Simulation summary

MgCdZn2S4 (space group R3m) by DFT-r2SCAN → lowest optical phonon frequency at Γ (imaginary shown as negative) 41.59 cm⁻¹, mean electronic dielectric constant ε∞ 5.002, n∞ (orientational average) 2.236, Δn (ne − no) -0.002
1T-vanadium(IV) telluride by r²SCAN+rVV10 → total magnetic moment per atom 0.42 μB/atom
ordered LaGa0.5Al0.5 (space group R3m) by HISS → computed Eg 0.00 eV
α-trisilicon tetranitride (space group P31c), +4.5% biaxial strain in the (11-20) plane by GFN1-xTB (tight binding) → computed Eg 4.44 eV; vs expt.: unstrained Si3N4 (P31c): optical gap 5.6 eV (powder, diffuse reflectance edge)